Simulation summary

Q: What does PBE give for orthorhombic VPd$_{2}$ (space group Immm)?
A: The volume per atom is 14 Å³/atom.
As measured, it has a volume of 14.18 Å³/atom (diffraction).

Task: estimate the r2SCAN+D4 result for triclinic PCl$_{3}$ (phosphorus trichloride) (space group P$\bar{1}$).
Answer: volume per atom 28 Å³/atom

Q: What does r2SCAN+U+rVV10 give for orthorhombic FeCr$_{2}$Cl$_{6}$ (space group Pnnm)?
A: The volume per atom is 22 Å³/atom.

Task: estimate the r2SCAN+rVV10 result for orthorhombic Cs$_{2}$Mn$_{7}$Sb$_{4}$Te$_{2}$ (space group Cmm2).
Answer: volume per atom 29 Å³/atom

Task: estimate the r2SCAN result for tetragonal ordered Ba$_{0.5}$Sr$_{0.5}$TiO$_{3}$ (space group P4mm).
Answer: volume per atom 12 Å³/atom

Task: estimate the PBE result for KRuO3 (space group Cmcm).
Answer: volume per atom 14 Å³/atom

Task: estimate the PBE result for tetragonal SrCo$_{2}$Ge$_{2}$ (space group I4/mmm).
Answer: volume per atom 18 Å³/atom

Task: estimate the r2SCAN+rVV10 result for rhombohedral SrPbU$_{2}$O$_{8}$ (space group R$\bar{3}$m).
Answer: volume per atom 14 Å³/atom

Q: What does r2SCAN give for hexagonal SnTaS$_{2}$ (space group P6$_{3}$/mmc)?
A: The volume per atom is 21 Å³/atom.
As measured, it has a volume of 20.49 Å³/atom (diffraction).

Task: estimate the HSEsol result for tetragonal Hg$_{2}$SnSe$_{4}$ (space group I$\bar{4}$).
Answer: volume per atom 28 Å³/atom
Experiment gives Hg2SnSe4 (I-4) a volume of 27.55 Å³/atom (diffraction).

Q: What does r2SCAN give for CsCl-type iron monosilicide?
A: The volume per atom is 10 Å³/atom.

Task: estimate the PBE result for orthorhombic AlSbO$_{4}$ (aluminum antimonate) (space group Cmmm).
Answer: volume per atom 11 Å³/atom